When CaSnSiO5 (C2/c) is measured, a = 6.668 Å (X-ray diffraction, on the paper's own axes). With r2SCANh, we obtain for CaSnSiO5 in C2/c a lattice parameter a of 6.681 Å, a lattice parameter b of 8.879 Å, a c-axis length of 7.159 Å and a lattice angle β of 113.50 °.
When LuCoC2 (Amm2) is measured, the Debye temperature is 444 K (orthorhombic CeNiC2-type, calorimetric, low temperature specific heat). Calculations on LuCoC2 in Amm2 with r2SCANh yield a θ_D of 501 K.
Measurements on ThO2 (Fm-3m) find a formation enthalpy of -1226.4 kJ/mol (fluorite, 298 K, combustion calorimetry). With r2SCAN+rVV10, we obtain for fluorite ThO2 an E_f of -4.25 eV atom⁻¹.
In the lab, CuZn (Pm-3m) shows a C44 of 82.4 GPa (single crystal). Calculations on B2 CuZn with vdW-DF2 yield an elastic stiffness c33 of 80.4 GPa, an elastic stiffness c44 of 50.6 GPa and an elastic stiffness c66 of 50.6 GPa.
With r2SCAN0, we obtain for cubic Laves phase TaCo2 a μ_spin(Co) of 2.07 Bohr magnetons.
With DFT (PBEsol), we obtain for AlV4S8 in F-43m a total magnetic moment per atom of 0.00 μ_B/atom.
Experimentally, BaMn2Sb2 (I4/mmm) has a = 4.418, c = 14.4 Å (powder, Guinier X-ray diffraction). With revPBE, we obtain for BaMn2Sb2 in I4/mmm a lattice parameter a of 4.432 Å and a c-axis length of 14.329 Å.
With MS2, we obtain for Sc3CrO6 in R-3 a total magnetic moment per atom of 0.30 μ_B/atom.
Experiment gives K2Ce(PO4)2 (I41/amd) a = 7.032, c = 16.68 Å (diffraction). Calculations on K2Ce(PO4)2 in I41/amd with PBE+D3 yield a lattice parameter a of 6.877 Å and a c-axis length of 17.764 Å.
Measurements on CaMgSiO4 (Pnma) find a = 11.105, b = 6.381, c = 4.821 Å (diffraction, on the paper's own axes). Calculations on monticellite (CaMgSiO4) in Pnma with DFT (PBE) yield a lattice parameter a of 11.214 Å, a lattice parameter b of 6.424 Å and a c-axis length of 4.866 Å.
With vdW-DF2, we obtain for CsGdZnTe3 in Cmcm a μ_spin(Gd) of 6.88 Bohr magnetons.
Experiment gives Al2O3 (R-3c) a volume of 8.48 Å³/atom (diffraction). Calculations on alpha-Al2O3 in R-3c with vdW-DF3-opt2 yield a V/N of 8.6 Å³ per atom.
As measured, CuMnO2 (C2/m) has a bulk modulus of 116 GPa (monoclinic distorted delafossite, powder, synchrotron XRD in diamond anvil cell). With B3LYP, we obtain for CuMnO2 in C2/m a K_0 of 105 GPa.
As measured, CaMgSi (Pnma) has a band gap of 0.26 eV (photoemission). Calculations on CaMgSi in Pnma with r2SCAN+D3 yield a calculated minimum vertical gap between the valence and conduction bands of 0.14 eV.
In experiments on Cs2CdSn3Se8 (P212121), a = 7.934, b = 12.734, c = 18.539 Å (293 K, diffraction, on the paper's own axes). Calculations on Cs2CdSn3Se8 in P212121 with AM05 yield a lattice parameter a of 8.053 Å, a lattice parameter b of 13.671 Å and a c-axis length of 18.677 Å.
Calculations on ZrSeS in P3m1 with MS2 yield a lattice parameter a of 3.730 Å and a c-axis length of 6.379 Å.